At the GFN1-xTB (tight binding) level, trigonal ordered In0.5Ga0.5N in No. 156 (+1.5% biaxial strain in the (0001) plane) shows a ΔE vs. the undeformed cell of 3.150 meV atom⁻¹ and an average of the two in-plane principal stresses (tension taken as positive) of 2.287 GPa.
Experimentally, PbSnO3 (Fd-3m) has a band gap of 2.8 eV (powder, UV-vis diffuse reflectance). At the DFT (PBE) level, tetragonal lead metastannate (PbSnO3) in No. 99 shows a computed E_g (direct) of 1.729 eV.
According to CHGNet 0.3.0 (machine-learned potential), rhombohedral ordered AlAs0.5Sb0.5 in No. 160 (-2% biaxial strain in the (11-20) plane) (remark: without LO-TO splitting) has a highest phonon wavenumber at q = 0 (without LO–TO splitting) of 272 1/cm.
According to DFT (PBEsol), monoclinic Na6SiWO8 in No. 3 (+1% biaxial strain in the (100) plane) has an a of 5.254 Å, a b of 6.693 Å, a lattice constant c of 5.675 Å, a mass per unit volume of 4.170 g/cm^3, an average nearest-neighbor distance of 1.958 Å and a minimum first-shell distance around W of 1.854 Å.
According to DFT (PBE), trigonal TaCrN2 in No. 156 has a mass per unit volume of 9.166 g/cm^3, an average nearest-neighbor distance of 1.931 Å, an a of 3.149 Å, a lattice constant c of 5.504 Å and a mean distance between the chromium site and the 4 closest atoms of 1.891 Å.
At the PBE+D3(BJ) level, Mo2Se3Te in P3m1 (+1% biaxial strain in the (0001) plane, other dimensions held) (remark: without LO-TO splitting) shows a highest phonon wavenumber at q = 0 (without LO–TO splitting) of 339 1/cm.
At the PET-MAD-S 1.6 (machine-learned potential) level, Y2ScInN4 in Pmmm shows a Hill shear modulus of 117.2 GPa, a polycrystalline Young's modulus (Hill) of 286.3 GPa, a ν_VRH of 0.221, a v_L (polycrystal) of 7.334 km s⁻¹, a polycrystalline shear wave velocity of 4.388 km s⁻¹ and a Θ_D (elastic) of 608.3 K.
At the EAM (force field) level, W2CuAl5 in P4/mmm (-1.6% biaxial strain in the (110) plane) shows a ΔE vs. the undeformed cell of 5.524 meV atom⁻¹ and an average of the two in-plane principal stresses (tension taken as positive) of -3.488 GPa.
According to DFT (PBEsol), orthorhombic Ag3Cu3Sn2 in No. 25 (-1% biaxial strain in the (100) plane) has a longest Sn–neighbour distance in the first coordination sphere of 2.964 Å and a perpendicular strain ε_⊥ along the (100) normal of 1.137 %.
At the SevenNet-0 (machine-learned potential) level, Sr3ZrTi2O9 in P-3m1 shows a heat of formation of -3.19 eV/atom.
According to HSE06@PBE, hexagonal ordered ZnS0.5Se0.5 in No. 186 (+2% biaxial strain in the (0001) plane) has a computed E_g (direct) of 2.321 eV.
At the MS2 level, NaMgNdHg in F-43m (remark: not the ground state) shows a computed E_gap of 0.00 eV.
At the r2SCAN meta-GGA level, trigonal ordered HgS0.25Se0.25Te0.5 in No. 156 (+1.6% uniaxial strain along [0001]) shows an average transverse strain of -0.482 %.
At the DFT (PBEsol) level, Al6N5As in Pm shows a mean distance between the nitrogen site and the 4 closest atoms of 1.936 Å.
At the PET-OMat-S (machine-learned potential) level, trigonal Ce2NAs in No. 156 shows an elastic stiffness constant C11 of 53.29 GPa, an elastic stiffness constant C12 of 28.74 GPa, an elastic stiffness constant C13 of 46.67 GPa, an elastic stiffness constant C33 of 129.5 GPa and an elastic stiffness constant C44 of -36.91 GPa.
According to HSE06 hybrid DFT, a nanosheet of molybdenum(IV) telluride (MoTe2) (+0.5% biaxial strain in its plane) has a computed E_g (direct) of 1.504 eV.
At the r2SCAN meta-GGA level, monoclinic ordered Ta0.6Nb0.4C in No. 8 (+1.5% uniaxial strain along [001]) shows a density of states within about 0.2 eV of the Fermi energy of 0.773 states/eV per atom.
At the r2SCAN meta-GGA level, a nanosheet of HfSSe (remark: doubtful) shows an electron affinity χ of 5.01 eV.
According to r2SCAN meta-GGA, β-disodium disulfide (+2% biaxial strain in the (0001) plane) has a ΔE vs. the undeformed cell of 3.765 meV atom⁻¹ and an average of the two in-plane principal stresses (tension taken as positive) of 1.452 GPa.
At the EAM (force field) level, tetragonal TaMo in No. 141 shows a cell volume per atom of 16.6 Å³ per atom.
At the revPBE level, Hf3TiO8 in P-43m (remark: doubtful) shows a hole effective mass m_h* harmonically averaged over directions of 2.442 m0.
At the DFT-LDA level, orthorhombic CaTi2O5 in No. 63 shows a heat of formation of -3.40 eV/atom.
At the SevenNet-l3i5 (machine-learned potential) level, tetragonal Cu2HgHfS4 in No. 121 shows an elastic stiffness constant C44 of 20.88 GPa, a ν_VRH of 0.390, a v_L (polycrystal) of 3.637 km s⁻¹, a polycrystalline shear wave velocity of 1.547 km s⁻¹ and a Θ_D (elastic) of 186.5 K.
At the PET-OMat-S (machine-learned potential) level, orthorhombic ordered Cs0.5Na0.5Cd4Bi3 in No. 47 (+1.5% biaxial strain in the (001) plane) shows a cell volume per atom of 34.1 Å³ per atom.
As measured, CaAl2 (Fd-3m) has a formation enthalpy of -100 kJ/mol. According to DFT (PBEsol), cubic Laves phase CaAl2 has a heat of formation of -0.34 eV/atom.
At the DFT (PBEsol) level, tetragonal ordered In0.5Ga0.25Al0.25P in No. 115 (+0.5% biaxial strain in the (001) plane) shows a cell volume per atom of 22.8 Å³ per atom.
Experiment gives PtB (P63/mmc) a volume of 9.91 Å³/atom (diffraction). At the LAK level, hexagonal platinum monoboride (PtB) in No. 194 shows a cell volume per atom of 11.2 Å³ per atom.
According to vdW-DF-cx, orthorhombic CoMo2 in No. 69 has a heat of formation of 0.04 eV/atom.
According to modified Tersoff (force field), monoclinic elemental silicon (Si) in No. 12 (-0.8% biaxial strain in the (001) plane) has a minimum optical phonon frequency ω_min at the Γ point (imaginary modes negative) of 88.73 1/cm.
At the rSCAN level, cubic AuIn in No. 221 shows a density of states within about 0.2 eV of the Fermi energy of 0.420 states/eV per atom.
In experiments on unstrained MgO (Fm-3m), the volume is 9.34 Å³/atom (300 K, diffraction). According to DFT (PBE), B4 magnesium monoxide (+1.5% biaxial strain in the (0001) plane) has a cell volume per atom of 12.2 Å³ per atom.
According to r2SCAN meta-GGA, rhombohedral Zr3NbC4 in No. 166 (-2% biaxial strain in the (0001) plane) has a cell volume per atom of 12.2 Å³ per atom.